First-principles data

- protactinium titanium tin oxide Pa2Ti2Sn4O13 in P1, #1: r2SCAN meta-GGA mean atomic volume 15.6 Å³/atom
- Co3AsO6 in R3, #146: r2SCAN+U mean atomic volume 9.6 Å³/atom
- barium yttrium gold telluride BaYAuTe3 in Cmcm, #63: r2SCAN+rVV10 mean atomic volume 31.6 Å³/atom
- strontium manganese technetium oxide Sr2MnTc3O9 in Pnma, #62: r2SCAN+U mean atomic volume 11.9 Å³/atom
- MgVSi2O6 in C2/c: r2SCAN+U mean atomic volume 10.3 Å³/atom
- calcium tungsten oxide CaW2O7 in P2_1/c, #14, treated as non-magnetic: r2SCAN meta-GGA mean atomic volume 12.9 Å³/atom
- scandium gallium nitride ScGaN2 in Pnma, #62: r2SCAN meta-GGA mean atomic volume 11.4 Å³/atom
- niobium vanadium sulfide NbVS3 in P-3, #147: r2SCAN+rVV10 mean atomic volume 17.3 Å³/atom
- Li3Fe4As3P in P4mm, #99: r2SCAN meta-GGA mean atomic volume 16.2 Å³/atom
- BiSbCl8 in P21/c: rev-vdW-DF2 mean atomic volume 29.7 Å³/atom
- Mg3O2S in C2/m, #12: r2SCAN+rVV10 mean atomic volume 14.1 Å³/atom
- zinc cobalt fluoride Zn2CoF6 in P-42_1m, #113: r2SCAN+U mean atomic volume 11.6 Å³/atom
- CaAgTe2 in C2: r2SCAN meta-GGA mean atomic volume 30.8 Å³/atom
- BeGeN2 in Pna2_1, #33: r2SCAN meta-GGA mean atomic volume 9.2 Å³/atom
- YFeInGaN4 in Pca21: r2SCAN meta-GGA mean atomic volume 13.8 Å³/atom
- tantalum pentoxide in I4_1/amd, #141, treated as non-magnetic: r2SCAN+rVV10 mean atomic volume 13.7 Å³/atom; vs experiment: Ta2O5 (Pmmm): volume = 12.73 Å³/atom (diffraction)